Calculated properties

At the PBE level, the (010) face of Ca3Al2Ge2 (#71) shows a surface energy per unit area of 0.5 J/m². At the r²SCAN level, TaVO4F2 (#4) shows a mass per unit volume of 5.00 g cm⁻³ and an energy of cohesion of 6.07 eV per atom. At the r²SCAN level, the (10-1) surface of ReP2 (C2/m) shows a surface energy per unit area of 1.1 J/m². According to r²SCAN+rVV10, Ba3ScTe2S3 (P63/mcm) has a volume per atom of 30 Å³ per atom. According to r²SCAN, ScBeAlC2 (P2/m) has a mass per unit volume of 3.36 g cm⁻³, a formation energy ΔE_cp relative to the most competing phases of 31 meV atom⁻¹ and an energy of cohesion of 5.84 eV per atom. At the r²SCAN level, Pd2Ga3 (P-3m1) shows a formation energy per atom of -0.5 eV per atom. At the r²SCAN level, EuMo6S8 (#148) shows a degree of elongation of the equilibrium particle shape of 1.17, a Wulff shape flatness of 1.01, a proportion of the equilibrium particle surface occupied by the dominant facet type of 14 %, a Wulff-shape surface energy Σγ_hkl A_hkl/ΣA_hkl of 0.59 J/m², a formation energy ΔE_f for a 5 nm crystallite of -0.967 eV per atom and an equilibrium morphology sphericity of 0.93. According to r²SCAN+rVV10, the (100) face of Tl2AlF5 (#123) has an ionization energy of 6.5 eV. At the HSE06+D3 level, YOI (#129) shows a calculated minimum direct band gap of 4.63 eV, a mass per unit volume of 5.73 g cm⁻³ and a formation energy ΔE_cp relative to the most competing phases of -126 meV atom⁻¹. At the r²SCAN+rVV10 level, ordered Cd0.5Zn0.5O (#122) shows a mass per unit volume of 6.37 g cm⁻³, a formation energy ΔE_cp relative to the most competing phases of 73 meV atom⁻¹ and an energy of cohesion of 3.59 eV per atom. At the r²SCAN level, B2 PdAl shows a mass per unit volume of 7.80 g cm⁻³, an energy of cohesion of 4.74 eV per atom and a DOS at E_F of 0.297 per eV per atom. Measurements on it find a density of 7.812 g/cm³ (cubic, phase stable above 1128 K, X-ray). According to HSE06, PbHfF8 (#38) has a calculated electronic band gap of 3.7 eV. At the r²SCAN level, Ra3MgS3Br2 (#193) shows a formation energy per atom of -2.1 eV per atom. According to r²SCAN, the (001) face of Sr2ZnSi2O7 (#113) has a surface energy per unit area of 1.2 J/m². At the VASP (PBE+U) level, Pd(100)|NiO|NiO at +1.2% strain shows a φ of 3.68 eV, an energy of ordering (ΔE_order) of 62.2 meV and an interfacial work of separation of 0.764 J/m². At the r²SCAN+rVV10 level, LiIrP (#129) shows a mass per unit volume of 8.52 g cm⁻³, an energy of cohesion of 4.91 eV per atom and a DOS at E_F of 0.45 per eV per atom. According to r²SCAN, Si: silicon with 2 C, 1 N and 1 H added, and 1 Si removed, structure f2e098 has an energy relative to the starting structure of -4.44 eV. According to HSE06, cubic pyrochlore Sc2Ge2O7 has a calculated electronic band gap of 5.6 eV. At the PBE level, the (001) surface of KNi2Si2 (I4/mmm) (no spin) shows a workfunction of 1.6 eV. At the r²SCAN+rVV10 level, the (011) face of LaIn2 (#74) shows a workfunction of 3.1 eV. At the r²SCAN+rVV10 level, La2Rh2Br (#194) shows a volume per atom of 27 Å³ per atom. At the r²SCAN level, Ca(OH)2 (#62) shows a volume per atom of 10 Å³ per atom. In the lab, Ca(OH)2 (P-3m1) shows a volume of 10.96 Å³/atom (diffraction). According to VASP (PBEsol), a crystal of SnS grown at anion share 1 and a temperature of 300 °C, with sodium doping of 10^19.48 per cm³ has a log10 of the free hole concentration p in cm⁻³ of 19.49, an acceptor level E_A of 0.00140 eV, a log10 of the solubility limit in cm⁻³ of 20.09 and a supersaturation expressed as a chemical potential difference of -0.175 eV. At the VASP (PBEsol) level, the Au Σ5(210) GB with Y shows a grain boundary formation energy of 0.096 J/m², an interfacial work of separation of 2.27 J/m², an energy change on solute segregation of -0.971 eV per solute and an E_seg (weakest-bound solute) of -0.971 eV.